Q: What does LDA give for a (0001) slab of RuCo2 [P-3m1] (6.1 Å film) (remark: not the ground state)?
A: The work function is 5.3 eV.

Q: What does optB88-vdW give for a (1 0 0) slab of Co2Al5 [C2/m] (12.6 Å film)?
A: The work function is 4.5 eV.

Task: estimate the vdW-DF-cx result for a (100) film of GaSb (about 11 Å thick, with As for the outermost Sb).
Answer: work function 4.6 eV

Q: What does GGA-PBE give for a (0 0 1) slab of orthorhombic MoGe2 (8.5 Å film)?
A: The work function is 4.0 eV.

Q: What does GGA-PBE give for the (100) surface of TiTaGe2Si2 [C2] (4.3 Å film)?
A: The work function is 4.4 eV.

Q: What does GGA-PBE give for a (1 1 0) slab of RuNiAl3 [I4mm] (8.6 Å film)?
A: The work function is 4.6 eV.

Q: What does GGA-PBE give for the (100) surface of CoNiSi2 [P21] (4.4 Å film)?
A: The work function is 4.7 eV.

Q: What does GGA-PBEsol give for a (0 1 0) slab of PdNiSi2 [Pmn2_1] (10.7 Å film)?
A: The work function is 4.8 eV.

Q: What does r²SCAN give for the (111) surface of L12 Fe3Pd [Pm-3m] (4.3 Å film)?
A: The work function is 4.7 eV.

Q: What does GGA-PBE give for a (10-10) film of MgO (about 12 Å thick, with Ni for the outermost Mg)?
A: The work function is 5.5 eV.

Task: estimate the GGA-PBE result for a (1 0 0) slab of YNi2Si2 [I4/mmm] (7.9 Å film).
Answer: work function 4.2 eV

Q: What does GGA-PBEsol give for a (1 1 0) slab of MoCrAl [I4mm] (4.3 Å film) (remark: doubtful)?
A: The work function is 4.8 eV.

Task: estimate the rev-vdW-DF2 result for a (1 0 0) slab of ZrPtSi2 [Pmn2_1] (8.1 Å film).
Answer: work function 4.4 eV

Q: What does r²SCAN give for a sheet of FeSe (remark: doubtful)?
A: The work function is 4.4 eV.

Task: estimate the GGA-PBEsol result for a (1 0 0) slab of C54 TiGe2 [Fddd] (3.7 Å film).
Answer: work function 4.1 eV

Q: What does LDA give for a (10-10) slab of 1T-NiTe2 [P-3m1] (6.6 Å film)?
A: The work function is 5.2 eV.
As measured, NiTe2 (P-3m1) has a work function of 4.5 eV (single crystal, (0001) face, 300 K, low-energy cutoff in two-photon photoemission).

Q: What does GGA-PBE give for the (11-20) surface of WC-type NbN [P-6m2] (4.4 Å film)?
A: The work function is 3.9 eV.
As measured, NbN (phase not stated) has a work function of 3.92 eV.

Task: estimate the r²SCAN+D3(BJ) result for a sheet of ZrTiSe3Te [Pm] (5 layers) (remark: doubtful).
Answer: work function 5.2 eV

Q: What does LDA give for a (1 1 0) slab of TiMoN [Imma] (5.9 Å film)?
A: The work function is 3.3 eV.

Q: What does GGA-PBEsol give for a (11-20) slab of BaSn5 [P6/mmm] (10.7 Å film)?
A: The work function is 3.9 eV.

Task: estimate the GGA-PBEsol result for a (111) film of Sc3In (about 8 Å thick).
Answer: work function 3.8 eV

Task: estimate the GGA-PBEsol result for the (110) surface of TiNbGe4 [F222] (8.7 Å film).
Answer: work function 4.2 eV

Q: What does GGA-PBEsol give for a (110) film of AuIn (about 8 Å thick, with Ni for the outermost Au)?
A: The work function is 4.4 eV.

Task: estimate the GGA-PBEsol result for a (0 0 1) slab of Co2Cu [P2/m] (18.2 Å film).
Answer: work function 5.0 eV

Task: estimate the GGA-PBEsol result for the (10-10) surface of IrPd3 [P-3m1] (9.4 Å film).
Answer: work function 5.4 eV

Q: What does LDA give for a (0001) slab of C40 WSi2 (11.0 Å film)?
A: The work function is 4.6 eV.
Experimentally, WSi2 (I4/mmm) has a work function of 4.62 eV.

Q: What does GGA-PBEsol give for a (1 0 0) slab of Au3In [Pmmn] (7.0 Å film)?
A: The work function is 4.8 eV.

Q: What does GGA-PBE give for the (11-20) surface of CoFe [P-6m2] (4.9 Å film) (remark: doubtful)?
A: The work function is 4.5 eV.

Task: estimate the RPBE result for a (1 0 1) slab of NiO [P4_2/mmc] (4.9 Å film).
Answer: work function 4.9 eV
Experiment gives NiO (Fm-3m) a work function of 4.87 eV (Richardson constant A = 9.1e-2 A/cm2/K2, thermionic emission).

Task: estimate the AM05 result for a (110) film of Ca (about 14 Å thick, with Ba for the outermost Ca).
Answer: work function 2.2 eV

Q: What does LDA give for a (11-20) slab of TaMoC2 [P-6m2] (8.8 Å film)?
A: The work function is 4.4 eV.

Task: estimate the GGA-PBEsol result for a (1 0 0) slab of CoCu [C2/m] (12.1 Å film).
Answer: work function 5.0 eV